Calculated properties

We ran HSE06 defect energies with PBEsol corrections on a crystal of Cu₂O grown at anion share 0 and a temperature of 630 °C, with lithium doping of 10^17 per cm³ (remark: an upper limit) and found that its log10 of the compensating charge per cm³ is 12. We ran r2SCAN+rVV10 on Ce₂N₂Te [C2/m, No. 12] and found that its volume is 20.4 Å³ per atom. When the IrPS (110) surface [P2₁3, No. 198] is calculated with DFT-r2SCAN, the surface energy is 2.10 J/m². When Al-doped 4H-SiC (10^18.95 cm⁻³) grown at 1900 °C with an anion share of 1 is calculated with VASP (PBEsol with hybrid band edges), the log10 of the holes per cm³ is 16.60, the log10 of the compensating charge per cm³ is 15.18 and the supersaturation is -0.758 eV. When Ba₃I₃Sb [R3c, No. 161] is calculated with DFT-HSE06, the computed band gap is 1.85 eV. When silicon containing 10^17.25 indium atoms per cm³ and grown at 1200 °C is calculated with our DFT code (r2SCAN) (remark: an upper limit), the log10 of the compensating charge per cm³ is 12. We ran DFT-r2SCAN on Mg₂O₃Zn [Immm, No. 71] and found that its bulk modulus is 175 GPa. We ran our DFT code (PBEsol) on Ru: the Ru(0001) surface with 1 Cl, 1 O and 2 H added, structure 5d933b and found that its energy from the start is 0.37 eV. When BeEu₂F₂Si [R3m, No. 160] is calculated with DFT-r2SCAN, the energy above competing phases is 72 meV/atom and the states at Fermi level is 0.34 per eV per atom. When GdNpO₄ [P4/mmm, No. 123] is calculated with DFT-r2SCAN, the density is 9.88 g/cm³, the energy above competing phases is 2 meV/atom and the cohesive energy is 6.85 eV/atom. When Na3PS4 (P-421c) is measured, the band gap is 4.05 eV (powder, UV-vis diffuse reflectance). When tetragonal sodium thiophosphate is calculated with DFT-HSE06, the computed least direct gap is 3.38 eV. When a crystal of ZnTe grown at anion share 0.31 and a temperature of 1000 °C, with nitrogen doping of 10^16.89 per cm³ is calculated with VASP (PBEsol) (remark: in holes, at the solubility limit), the log10 of the doping limit per cm³ is 18.70. We ran the study of a defect (r2SCAN, against HSE06's band edges) on Sb_{Te} in antifluorite lithium telluride and found that its defect's formation energy in mid-gap, under the growth that favours it is 0.64 eV. We ran DFT-r2SCAN on O₆SbSnY [P312, No. 149] and found that its computed band gap is 3.86 eV. When LuSeF [Cmcm] is calculated with DFT-HSE06, the computed band gap is 3.38 eV. When AlCuSiTe₄ [I-4, No. 82] is calculated with DFT-HSE06, the computed least direct gap is 2.06 eV.